First-principles data

AgPdH3 (P63/mmc) by PBEsol (remark: without LO-TO splitting) => highest Γ-point phonon frequency 1402 cm⁻¹
ZnHgSe2 (Cm) by HSE06 => calculated Eg (direct) 0.927 eV
Zr2MoPt (Fm-3m) by LDA => calculated band gap 0.00 eV
Al2STe2 (I41md) by MS-PBEl => ΔEf -0.63 eV/atom
MoCuAl2 (P4/mmm) by HISS => net spin moment 0.19 μB/atom
Cd4SSe3 (P-4m2) by PBEsol => compression modulus 55 GPa
Ag2GeS3 (Cc), -0.5% equibiaxial strain in (010) by r2SCAN => volume per atom 22.1 Å³/atom [lab value: unstrained Ag2GeS3 (Cmc21): volume = 22.06 Å³/atom (diffraction)]
Ba2Ag (R-3m) by PBEsol => orientationally averaged ρλ figure of merit 22.69 10⁻¹⁶ Ω m², product of resistivity and electron mean free path in the ab plane 23.14 10⁻¹⁶ Ω m², product of resistivity and electron mean free path along the c direction 21.83 10⁻¹⁶ Ω m², νH 0.311, longitudinal sound velocity vl (polycrystalline) 2.000 km/s, shear sound speed (polycrystalline) 1.047 km/s